Calculated properties

Na4CrIr3S8 (R-3m) was studied in r²SCAN, where its nearest neighbours (Ir–S) equals 2.39 Å, its nearest neighbours (Cr–S) equals 2.44 Å and its nearest neighbours (Na–S) equals 2.82 Å.

Within r2SCAN+rVV10, C7H19IN2 (P2_1, monoclinic) is found to have a mean Bader basin volume (C) of 8.2 Å³, a mean Bader basin volume (H) of 6.2 Å³, a mean Bader basin volume (N) of 13.9 Å³ and a mean Bader basin volume (I) of 57.0 Å³.

Within r2SCAN+U, Cr2O3F (Imma, orthorhombic) is found to have a reflectance (450 nm) of 16 %, a reflectance (550 nm) of 12 %, a reflectance (633 nm) of 11 % and a reflectance (650 nm) of 11 %.

PtFeSc2C (P4/mmm, tetragonal) was studied in r²SCAN, where its field gradient Vzz (Sc) equals -7.59 ×10²¹ V/m², its field gradient's asymmetry (Sc) equals 0.15, its quadrupole coupling size (Sc) equals 40.4 MHz, its highest NQR line (Sc) equals 8.64 MHz, its field gradient Vzz (Fe) equals -10.5 ×10²¹ V/m² and its field gradient's asymmetry (Fe) equals 0.00.

Within r²SCAN, Co6LaGe6 (P6/mmm, hexagonal) is found to have a volume of 14.0 Å³/atom.

Within r²SCAN, FeMnV2 (P4/mmm, tetragonal) is found to have a unscreened plasma energy of free electrons of 4.93 eV, a lowest plasmon of 15.62 eV, a sunlight absorbed by an opaque piece of 44 %, a daylight through a 10 nm film of 23 %, a width of hyperbolic range of 0.00 eV and a mean interband ε2 from 800 to 2500 nm of 31.

Within r²SCAN, Zn4NaAsP2 (R-3m, rhombohedral) is found to have a calculated least direct gap of 1.15 eV.

Within r2SCAN+U+rVV10, TcFe2Br8 (C2/m, monoclinic) is found to have a field gradient Vzz (Fe) of 15.7 ×10²¹ V/m², a field gradient's asymmetry (Fe) of 0.16, a field gradient Vzz (Tc) of -2.10 ×10²¹ V/m², a field gradient's asymmetry (Tc) of 0.53, a quadrupole coupling size (Tc) of 6.57 MHz and a highest NQR line (Tc) of 1.07 MHz.

Within r2SCAN+rVV10, SrKP (Pnma, orthorhombic) is found to have an electron density of states mass of 0.27 m_e, an effective density of conduction states at 300 K of 3.6e+18 per cm³, a distance to the next conduction band of 0.52 eV, a hole mass of 2.6 m_e, a hole density of states mass of 3.1 m_e and an effective density of valence states at 300 K of 1.3e+20 per cm³.

In2Zr6C (P4/mmm, tetragonal) was studied in r²SCAN, where its elastic constant (C11) equals 199 GPa, its elastic constant (C12) equals 67.6 GPa, its elastic constant (C13) equals 80.4 GPa, its elastic constant (C33) equals 155 GPa, its elastic constant (C44) equals 70.9 GPa and its elastic constant (C66) equals 69.0 GPa.

Within r²SCAN, Zn3Ni2Yb (P6/mmm, hexagonal) is found to have a states at Fermi level with spin-orbit coupling of 1.01 per eV per atom.

Within GW (G₀W₀@r2SCAN), In4AsP3 (Amm2) is found to have a calculated least direct gap of 1.12 eV, a quasiparticle weight at valence top of 0.76, a quasiparticle weight at conduction bottom of 0.78, a calculated band gap with spin-orbit coupling of 1.07 eV and a calculated least direct gap with spin-orbit coupling of 1.07 eV.

Within r²SCAN, NiCoZr6 (I4/mmm, tetragonal) is found to have a resistivity times mean free path along worst axis of 25.0 ×10⁻¹⁶ Ω m² and a spin polarisation of current of -3 %.

V4MgO9 (P4/n, tetragonal) was studied in r2SCAN+U, where its largest spin moment within a sphere equals 0.71 μB and its best other order less best altermagnet equals -0.1 meV per magnetic atom.

Within r²SCAN, BiMg23La6 (Fm-3m, cubic) is found to have a nearest neighbours (Mg–Mg) of 3.01 Å and a nearest neighbours (La–Bi) of 3.24 Å.

Within r²SCAN, Sn2GaNb5 (I4/mcm, tetragonal) is found to have a volume of 18.4 Å³/atom. In the lab, it shows a volume of 18.13 Å³/atom (diffraction).

Within r2SCAN+rVV10, C9H8Cl3NO2 (P-1, triclinic) is found to have a mean Bader basin volume (C) of 8.7 Å³, a mean Bader basin volume (H) of 5.3 Å³, a mean Bader basin volume (O) of 16.4 Å³, a mean Bader basin volume (N) of 12.9 Å³ and a mean Bader basin volume (Cl) of 29.2 Å³.

AgRh2Gd3 (P4/mmm, tetragonal) was studied in r²SCAN, where its reflectance (450 nm) equals 42 %, its reflectance (550 nm) equals 45 %, its reflectance (633 nm) equals 51 % and its reflectance (650 nm) equals 52 %.

Within r2SCAN+rVV10, TaAg2RbS4 (Ama2, orthorhombic) is found to have a hole mass (along c) of 0.76 m_e, a hole mass (along b) of 5.0 m_e and a hole mass (along a) of 9.9 m_e.

Ir2Se3 (R-3c, rhombohedral) was studied in r²SCAN, where its field gradient Vzz (Se) equals -10.1 ×10²¹ V/m² and its field gradient's asymmetry (Se) equals 0.20.

Nb2RaCs2O7 (C2/m, monoclinic) was studied in r2SCAN with spin–orbit coupling, where its valence spin splitting equals 0.00 meV, its valence spin splitting coefficient α equals 0.00 eV Å, its conduction spin splitting equals 0.00 meV and its conduction spin splitting coefficient α equals 0.00 eV Å.

Within r2SCAN+rVV10, C30H18N6 (P-1, triclinic) is found to have a hole mass (at 2° from [1−10]) of 2.8 m_e and a hole mass (along [110]) of 11 m_e.

SrPa2N4 (Cmcm) was studied in r²SCAN, where its mean electron effective mass equals 1.30 m_e.

Within r2SCAN+rVV10, ZnEuBaS3 (Cmcm, orthorhombic) is found to have a net magnetic moment of 0.00 μB/atom.